First-principles data

formula & space group & theory & remark & formation energy [eV per atom] & experiment \\
\hline
HfTiN2Se & C2/m & DFT-HSE06 & doubtful: it includes the strain energy of another functional's geometry & -1.6 & - \\
ScRh3 & Pm-3m & DFT-HSE06 & doubtful: it includes the strain energy of another functional's geometry & -0.8 & formation enthalpy -207 kJ/mol (give or take 0.015, by direct synthesis calorimetry) \\
KCO$_2$H & Cmcm, #63 & MACE-MPA-0+D3(BJ) (machine-learned potential) & - & -1.5 & formation enthalpy -679.7 kJ/mol, or -1.409 eV/atom (298.15 K, critically evaluated thermochemical data) \\
Mo2VSe5Te & Cm & BEEF-vdW & doubtful: it includes the strain energy of another functional's geometry & -0.5 & - \\
KLiTa2O6 & R3 & DFT-PBEsol & - & -2.7 & - \\
MgSc2MnO6 & R-3 & DFT-r2SCAN & - & -3.1 & - \\
Ni$_4$Pt$_3$Co$_2$Mn$_3$ & P4mm, #99 & DFT-r2SCAN & - & -0.3 & - \\
Y$_4$Sb$_3$Bi & I4/mmm, #139 & DFT-PBEsol & - & -1.1 & - \\
Sn$_2$Ni$_3$CuAu & Cm, #8 & DFT-PBEsol & - & 0.0 & - \\
Ca4Sb2N & I4/mmm & r²SCAN+SOC & doubtful: it includes the strain energy of another functional's geometry & -1.2 & - \\
PtPdOCl$_2$ & C2/c, #15 & DFT-PBEsol & - & -0.4 & - \\
ordered In$_{4.5}$Ga$_{0.5}$Sn & Pmmm, #47 & PET-OMAD-S (machine-learned potential) & doubtful: it relaxed to a cell whose proportions differ from the given one's by over 8% & 0.0 & - \\
NiPdPtCo & I$\bar{4}$m2, #119 & DFT-HSE06 & doubtful: it includes the strain energy of another functional's geometry & -0.3 & - \\
TaInO$_4$ & Cmmm, #65 & r²SCAN+D3(BJ)-ATM & - & -2.6 & - \\
AlHf$_3$C & Cmcm, #63 & DFT-HSE06 & doubtful: it includes the strain energy of another functional's geometry & -0.7 & - \\
In$_2$Y$_3$N$_5$ & Immm, #71 & DFT-r2SCAN & - & -1.1 & - \\